DFT results

With r2SCAN0, we obtain for hexagonal CrSi2 an atomic volume of 11.2 Å^3/atom. As measured, CrSi2 (P6222) has a volume of 12.02 Å³/atom (diffraction).

Calculations on Ba2GdInTe5 (Cmc21) with vdW-DF2 yield an atomic volume of 40.7 Å^3/atom. As measured, Ba2GdInTe5 (Cmc21) has a volume of 35.32 Å³/atom (153 K, diffraction).

With PBEsol, at 300 K with vibrations, on the crystal relaxed again in that, we obtain for CeNiC2 (Amm2) an atomic volume of 12.6 Å^3/atom.

Calculations on NaAl11O17 (P63/mmc) with HSE06+D3 yield an atomic volume of 10.3 Å^3/atom. In experiments on it, the volume is 10.53 Å³/atom (diffraction).